DFT results

1. HgMgS₂ in P3m1, no. 156, under uniaxial strain of +2% in the [0001] direction: GGA-PBE min. optical phonon freq. at Γ (imag. as negative) 49.38 1/cm
2. CdMgGa4O8 in F-43m, +2% biaxial strain in the (001) plane: SevenNet-0 (machine-learned potential) atomic volume 11.5 A^3/atom
3. CSi₇ in Cm, no. 8, (001) biaxial strain, ε = +0.75%: GGA-PBE electronic density of states near the Fermi level (within about 0.2 eV) 0.047 states/eV per atom
4. In3GaSe2S2 in P3m1, +4.5% biaxial strain in the (0001) plane: PBE+D3(BJ) atomic volume 27.8 A^3/atom
5. Ru2CoIrSi8 in R3m, at 12 GPa: GGA-PBEsol atomic volume 13.5 A^3/atom
6. Hg₂Cd₂S₃Se in P3m1, no. 156, (112̄0) biaxial strain, ε = -1%: SevenNet-0 (machine-learned potential) atomic volume 27.3 A^3/atom
7. SnSi₇C₈ in Pm, no. 6, sheared by +4.5% between the [010] and [001] axes: GGA-PBEsol harmonic average of the effective mass of holes over crystal directions 0.652 mₑ
8. cadmium sulphide in P6₃mc, no. 186: r²SCAN atomic volume 25.4 A^3/atom; vs expt.: CdS (F-43m): volume = 24.81 Å³/atom (diffraction)
9. BiSbTe₃, two-dimensional (2D) nanosheet, biaxial in-plane strain ε = -0.5%: GLLB-SC calculated energy gap 1.48 eV
10. Sc₅In₂GaN₈ in Cm, no. 8, under uniaxial strain of -0.75% in the [100] direction: GGA-PBEsol atomic volume 11.3 A^3/atom
11. CoCu in P6̄m2, no. 187: GGA-PBEsol theoretical density 9.312 g/cm^3, average nearest-neighbor distance 2.461 Å, unit cell dimension a 2.461 Å, lattice constant c 4.166 Å, mean Cu-site bond distance (CN = 12) 2.491 Å
12. LiSbTe₂ in P3̄m1, no. 164, under uniaxial strain of -3% in the [0001] direction: HSE06@PBE calculated smallest direct gap 0.929 eV